{"compound": "Sc2InN3", "space_group": "C2/m", "method": "DFT-r2SCAN", "volume [Å3/atom]": 12}
{"compound": "La2Fe3Sn5", "space_group": "P-1", "method": "DFT-r2SCAN", "energy relative to the most stable decomposition products [meV/atom]": 33, "N(EF) [per eV per atom]": 0.54}
{"compound": "ScBP2 (102) surface", "space_group": "I-42d", "method": "DFT-r2SCAN", "vacuum work function [eV]": 4.4}
{"compound": "PdCuP", "space_group": "P-62m", "method": "r2SCAN+rVV10", "volume [Å3/atom]": 13}
{"compound": "MgAg2", "space_group": "Immm", "system": "ISPIN = 1", "method": "DFT-r2SCAN", "mass density [g/cm3]": 7.51, "cohesive energy per atom [eV per atom]": 2.63, "N(EF) [per eV per atom]": 0.285}
{"compound": "KNa2Sb", "space_group": "Pmmn", "observed": "KNa2Sb (cubic, Fm-3m): band gap 1.0 eV (p-type photocathode)", "method": "HSEsol", "calculated smallest direct gap [eV]": 0.86, "calculated SOC-corrected band gap [eV]": 0.74, "mass density [g/cm3]": 2.57, "energy relative to the most stable decomposition products [meV/atom]": 29}
{"compound": "Cd3Cr9AsS15 (010) surface", "space_group": "Pm", "method": "DFT-r2SCAN", "surface energy γ [J m-2]": 0.9}
{"compound": "K2CoO3", "space_group": "Cmme", "method": "DFT-r2SCAN", "maximum magnetic moment on an individual atom [Bohr magnetons]": 2.75, "volume magnetization μ0M [T]": 0.00, "energetic preference for ferromagnetism over the lowest-lying alternative ordering [meV per magnetic atom]": -390}
{"compound": "CuTaWO7", "space_group": "P2_1", "method": "r2SCAN+rVV10", "mass density [g/cm3]": 7.64, "energy relative to the most stable decomposition products [meV/atom]": 75, "cohesive energy per atom [eV per atom]": 6.21, "N(EF) [per eV per atom]": 0.08}
{"compound": "nickel monosilicide (NiSi)", "space_group": "Pmmn", "observed": "NiSi (Pnma): volume 12.10 Å³/atom (diffraction)", "method": "DFT-r2SCAN", "volume [Å3/atom]": 11}
{"compound": "strontium thioaluminate (SrAl2S4)", "space_group": "I422", "method": "DFT-r2SCAN", "formation energy per atom [eV per atom]": -1.7}
{"compound": "GdY3RuI5", "space_group": "P1", "method": "DFT-r2SCAN", "volume [Å3/atom]": 35}